{"compound": "Cs2MnS2", "space_group": "Ibam", "method": "DFT (LDA)", "volume per atom [Å³ per atom]": 30.0, "experimental value": "volume 33.54 Å³/atom (diffraction)"}
{"compound": "rhombohedral SbScSeTe2", "space_group": "#160", "method": "PBE+D3(BJ)", "remark": "without LO-TO splitting", "highest optical phonon frequency at Γ [cm⁻¹]": 243}